Calculated properties

ScZrSnC in P-3m1, no. 164
functional: PET-OMat-S (machine-learned potential)
average volume per atom: 18.3 Å³/atom

Cd6Zn2SSe7 in P3m1, no. 156, (0001)-plane biaxial strain: +4.5%
functional: BEEF-vdW
average volume per atom: 30.0 Å³/atom

cubic Hf3N4 in I-43d
functional: HISS
average volume per atom: 10.7 Å³/atom
experiment: volume 10.75 Å³/atom (diffraction)

wurtzite-stannite MgCu2SiS4
functional: LDA
average volume per atom: 17.9 Å³/atom
experiment: volume 18.83 Å³/atom (293 K, diffraction)

MgCd2S3 in I-4m2, +1.5% uniaxial strain along [001]
functional: LDA
average volume per atom: 23.2 Å³/atom

MnAlSn in Pnma
functional: PET-OMat-S (machine-learned potential)
average volume per atom: 15.8 Å³/atom

ordered InP0.5As0.5 in P3m1, no. 156
functional: PET-OMat-S (machine-learned potential)
average volume per atom: 28.0 Å³/atom

ZrTiSi in P4/nmm
functional: PET-OMAD-S (machine-learned potential)
average volume per atom: 17.2 Å³/atom